How well do first-principles methods describe Sr6Mg23 (Fm-3m)?

Volume: lab: 28.60 Å³/atom (diffraction) | calculated: DFT-r2SCAN 28.48 Å³/atom